CsSn (P-43n): calculated and measured properties

Volume. In the lab it is 47.12 Å³/atom (diffraction). Calculations give 49.52 Å³/atom with r2SCAN.